DFT results

* NaInSi₂O₆ clinopyroxene: G₀W₀@r2SCAN, before the exciton calculated band gap by G0W0, before the exciton 6.96 eV
* MgZnSn (100) surface [F4̄3m, #216]: r2SCAN work function 3.9 eV
* Bi₃PtO₇ [C222₁, #20]: r2SCAN+rVV10 net magnetic moment 0.0 μB/atom
* Sb₃Se₄ (111̄) surface [C2/m, #12]: r2SCAN+D4 surface energy 0.2 J/m2
* LiSr₂Nb₃O₁₀ [I4̄m2, #119]: r2SCAN shear modulus 59 GPa, Young's modulus 144 GPa
* As₂Te₃ [C2/m, #12]: HSE06+D3 volume 27 Å³/atom; vs experimental value: volume 28.25 Å³/atom (diffraction)
* Ta3GaN [Cmcm], (001) surface, sites: 1: RPA, on RPBE's structures adsorption energy of H in the RPA -1.05 eV
* Er3NiCu2Al3 [P-62m]: r2SCAN bulk modulus 95 GPa
* SiTe₃ [Pnma, #62]: r2SCAN+rVV10 net magnetic moment 0.0 μB/atom
* Pb₄GeTe₅ (101̄10) surface [R3̄m, #166]: band alignment in G0W0 (on r2SCAN's bands) (remark: the crystal distorts in a learned potential) ionisation energy by G0W0 5.11 eV, electron affinity by G0W0 4.03 eV, barrier for holes from silicon by G0W0 at the most stable face -0.83 eV, limiting barrier from silicon by G0W0 -0.83 eV, barrier for electrons from silicon by G0W0 at the most stable face 0.58 eV
* ScSiI [P3̄m1, #164]: r2SCAN+rVV10 density 4.49 g/cm³, energy above competing phases 52 meV/atom, cohesive energy 4.48 eV/atom, states at Fermi level 0.30 per eV per atom
* Y20InSi11 [Amm2]: r2SCAN density 4.54 g/cm³, energy above competing phases 9 meV/atom, cohesive energy 5.01 eV/atom, states at Fermi level 0.51 per eV per atom
* Sc₂CoSi₂ [C2/m, #12]: PBEsol density 4.35 g/cm³, energy above competing phases 4 meV/atom, states at Fermi level 0.71 per eV per atom
* K3SmSb2O6 [P-3m1]: HSE06 (remark: 4f levels left out) calculated least direct gap 4.32 eV, calculated band gap with spin-orbit coupling 3.88 eV
* Al8Ge7SiO28 [P1]: HSE06 calculated band gap with spin-orbit coupling 5.75 eV, density 3.97 g/cm³, energy above competing phases 16 meV/atom
* Ag₁₆ScB₁₅Se₃₂ (102) surface [I4̄, #82]: r2SCAN surface energy 0.3 J/m2
* Zr₄CuO₂ (130) surface [Cmcm, #63]: RPBE adsorption energy of H by RPBE -1.124 eV
* Ti₃Sn₂O₁₀ [P4̄2₁m, #113]: r2SCAN+rVV10 density 5.44 g/cm³, energy above competing phases 23 meV/atom, cohesive energy 6.13 eV/atom
* ThTc₂Si₂ [I4/mmm, #139]: r2SCAN density 9.04 g/cm³, energy above competing phases -1 meV/atom, cohesive energy 6.25 eV/atom, states at Fermi level 0.89 per eV per atom
* wolframite-type MgWO₄: r2SCAN mean surface energy of the equilibrium shape 0.868 J/m², share of the equilibrium shape on its main form of face 25 %, flatness of the equilibrium shape 1.48, elongation of the equilibrium shape 1.07, sphericity of the equilibrium shape 0.90, formation energy of a 5 nm particle -2.576 eV per atom
* Cd₃Se₂S (133̄) surface [Cc, #9]: r2SCAN surface energy 0.4 J/m2
* SrAl₂As₂ [P6₃/mmc, #194]: r2SCAN density 3.91 g/cm³, energy above competing phases 48 meV/atom, cohesive energy 3.76 eV/atom
* K3Mo2Cl9 [P63/m]: r2SCAN+U+rVV10 volume 26 Å³/atom; vs experimental value: volume 25.91 Å³/atom (diffraction)
* Be₈Cd₇PbSn₁₆P₃₂ [P4̄, #81]: r2SCANh calculated band gap 0.5 eV